Computed values

When a nanosheet of MoTe2 (+1% in-plane biaxial strain) is calculated with DFT (PBE), the lowest optical phonon frequency at Γ (imaginary shown as negative) is 112.6 cm-1.

When GaB2As3 [Imm2, no. 44] (+1% biaxial strain parallel to (001)) is calculated with DFT (PBE), the lowest optical phonon frequency at Γ (imaginary shown as negative) is 98.10 cm-1.

We ran DFT (PBE) on Sn3SiC4 [P-43m, no. 215] (-2.4% biaxial strain parallel to (001)) and found that its lowest optical phonon frequency at Γ (imaginary shown as negative) is 137.6 cm-1, its mean high-frequency relative permittivity is 9.274 and its mean long-wavelength refractive index is 3.045.

When Sr2HfSnO6 [I4/m, no. 87] is calculated with SevenNet-l3i5 (machine-learned potential), the lowest optical phonon frequency at Γ (imaginary shown as negative) is -85.40 cm-1.

When Ta3WC4 [R-3m] is calculated with PET-MAD-S 1.6 (machine-learned potential), the lowest optical phonon frequency at Γ (imaginary shown as negative) is 31.82 cm-1.

When Pb2ZrTiO6 [P4mm] is calculated with DFT (PBE), the lowest optical phonon frequency at Γ (imaginary shown as negative) is 46.06 cm-1, the mean high-frequency relative permittivity is 6.168, the mean long-wavelength refractive index is 2.484 and the ne − no is -0.083. In the lab, PbZr0.5Ti0.5O3 (alloy, P4mm) shows a refractive index of 2.54 (film, ellipsometry at 633 nm). In the lab, PbZr0.5Ti0.5O3 (perovskite, P4mm) shows an electronic permittivity of 5.64 (film, spectroscopic ellipsometry).

When Mg2BePAs [P3m1, no. 156] is calculated with PET-OMAD-S (machine-learned potential), the lowest optical phonon frequency at Γ (imaginary shown as negative) is 112.5 cm-1.

We ran PET-OMat-S (machine-learned potential) on Ni2AuSn [Fm-3m, no. 225] and found that its lowest optical phonon frequency at Γ (imaginary shown as negative) is 127.7 cm-1.

We ran PET-OMAD-S+D3(BJ) (machine-learned potential) on PbSnSb2 [R3m, no. 160] and found that its lowest optical phonon frequency at Γ (imaginary shown as negative) is 16.61 cm-1.

When rutile (TiO2) (+2.25% biaxial strain parallel to (001)) is calculated with GFN1-xTB (tight binding), the lowest optical phonon frequency at Γ (imaginary shown as negative) is -172.1 cm-1.

When a nanosheet of MoS2 (uniaxially strained by +1.5% along a shortest lattice vector) is calculated with PET-OMAD-S (machine-learned potential), the lowest optical phonon frequency at Γ (imaginary shown as negative) is 258.7 cm-1.

We ran PET-MAD-S 1.6 (machine-learned potential) on HfSi2 [Fddd, no. 70] (using the VSi2 cell parameters) and found that its lowest optical phonon frequency at Γ (imaginary shown as negative) is 151.4 cm-1.

When ZrSi3C4 [P3m1, no. 156] is calculated with GFN1-xTB (tight binding), the lowest optical phonon frequency at Γ (imaginary shown as negative) is 63.86 cm-1.

We ran rev-vdW-DF2 on YSc2N3 [I4/mmm, no. 139] and found that its lowest optical phonon frequency at Γ (imaginary shown as negative) is 70.85 cm-1.

When HfP2S6 [Fdd2, no. 43] is calculated with PET-MAD-S 1.6 (machine-learned potential), the lowest optical phonon frequency at Γ (imaginary shown as negative) is 35.32 cm-1.

When 1T-TiS2 (+2% biaxial strain parallel to (0001)) is calculated with r2SCAN+rVV10, the lowest optical phonon frequency at Γ (imaginary shown as negative) is 125.0 cm-1.